Computed values

Pt3Se2Te4 in C2/m, no. 12, C2/m ordering, 44% unlike pairs by PBE+D3(BJ) → ΔE_f -0.38 eV atom⁻¹
Sc2GaN3 in P-3m1, no. 164, ε_[11-20] = -2.4%, uniaxial by DFT-PBE → theoretical smallest direct gap 1.827 eV
NiAgCu2 in P-3m1, no. 164 by DFT (LDA) → DOS within ~0.2 eV of E_F 0.510 states/eV per atom, average Fermi velocity 5.553 10⁵ m/s, spin polarization near the Fermi level -8.39 %
wurtzite MgTe by PET-OMAD-S+D3(BJ) (machine-learned potential) → atomic volume 32.0 Å3/atom [experimental value: volume 32.42 Å³/atom (diffraction)]
Y2O3 in R-3c, no. 167 by DFT-PBEsol (remark: without LO-TO splitting) → highest Γ-point phonon frequency 578 1/cm [experimental value: Y2O3 (Ia-3): highest zone-centre phonon 592 cm⁻¹ (powder, Raman)]
AgCuIn2 in Pmm2, no. 25, P = 4 GPa by DFT-PBEsol → theoretical bandgap energy 0.00 eV
SiSn in R-3m by DFT-PBE → DOS within ~0.2 eV of E_F 0.225 states/eV per atom
wurtzite MgS by GW (G0W0 from PBE) → theoretical smallest direct gap 5.107 eV